Simulation summary

At the DFT-r2SCAN level, Ag3PS4 (space group Pmn21) (+1% biaxial strain in the (001) plane) shows an atomic volume of 21.6 Å3/atom. Experiment gives unstrained Ag3PS4 (Pmn21) a volume of 21.32 Å³/atom (diffraction).